| formula | space group | measured | theory | theoretical least direct gap [eV] |
|---|---|---|---|---|
| CaCu2(BO3)2 | I-42m | - | HSE06 | 4.03 |
| α-aluminum(III) oxide | R-3c | band gap 8.8 eV | HSE06 | 8.14 |